First-principles data

Within DFT (r2SCAN), C54 niobium disilicide (Fddd, orthorhombic) is found to have a bulk modulus of 169 GPa. In the lab, NbSi2 (P6222) shows a bulk modulus of 191.5 GPa (single crystal, resonant ultrasound spectroscopy).
Ag$_4$Mn$_3$O$_6$Pd (C2/m, monoclinic) was studied in DFT (r2SCAN), where its bulk modulus equals 134 GPa.
Within r2SCAN+U, Cu$_3$GeNa$_6$O$_{12}$Ti$_2$ (Pc, monoclinic) is found to have a bulk modulus of 75 GPa.
O$_6$Pt$_2$V (C2/m, monoclinic) was studied in r2SCAN+U, where its bulk modulus equals 195 GPa.
Within DFT (r2SCAN), Ru$_4$Sb$_9$Te$_3$Tl (R3, rhombohedral) is found to have a bulk modulus of 98 GPa.
Fe2GeS4 (I-4) was studied in DFT (r2SCAN), where its bulk modulus equals 46 GPa.
GeVO4 (I41md) was studied in r2SCAN+U, where its bulk modulus equals 259 GPa.
Within DFT (LDA), 1T-TaSe2 (P-3m1) is found to have a bulk modulus of 51 GPa. Measurements on TaSe2 (phase not stated) find a bulk modulus of 44 GPa.
Within DFT (r2SCAN), BIrK$_3$ (P4/nmm, tetragonal) is found to have a bulk modulus of 17 GPa.
Within DFT (r2SCAN), GaO$_3$Sc (Pna2$_1$, orthorhombic) is found to have a bulk modulus of 175 GPa.
Within r2SCAN+U, Ac2CuO4 (I4/mmm) is found to have a bulk modulus of 151 GPa.
Within r2SCAN+rVV10, Hg3As4O8 (P21/c) is found to have a bulk modulus of 26 GPa.
Al$_2$BiMo$_2$O$_{12}$Sm (P2$_1$, monoclinic) was studied in r2SCAN+U, where its bulk modulus equals 163 GPa.
RuSe (P6$_3$/mmc, hexagonal) was studied in DFT (r2SCAN), where its bulk modulus equals 170 GPa.
Within DFT (r2SCAN), CuLaP$_2$Zn (P3m1, trigonal) is found to have a bulk modulus of 90 GPa.
L21 AlCo$_2$Mn was studied in DFT (r2SCAN), where its bulk modulus equals 197 GPa.